Calculated properties

crystal & space group & system & method & remark & volume per atom [Å3/atom] & lab value \\
\hline
ordered MgS₀.₇₅Te₀.₂₅ & Cm & - & DFT-PBEsol & - & 24.9 & - \\
Ba2TaS2Se2 & I4/mmm & - & TPSS & - & 27.3 & - \\
fluorite-type nickel disilicide & - & - & GAM & - & 12.6 & volume = 13.17 Å³/atom (diffraction) \\
Sc₂InAlN₄ & P3m1 & at 4 GPa & DFT-PBEsol & doubtful: the cell's symmetry or starting geometry may have kept it from a lower structure & 13.1 & - \\
B₂Al₄P₃As₃ & P3m1 & - & r2SCAN+D4 & - & 18.5 & - \\
K₃NaN₄Cl₂ & Cm & - & PET-MAD-S 1.6 (machine-learned potential) & - & 21.8 & - \\
SrMg₃Ge₂ & Pn3̄m & - & DFT-PBEsol & - & 25.9 & - \\
CaMgSe₂ & P4̄m2 & - & PBEsol+D3(BJ) & - & 29.5 & - \\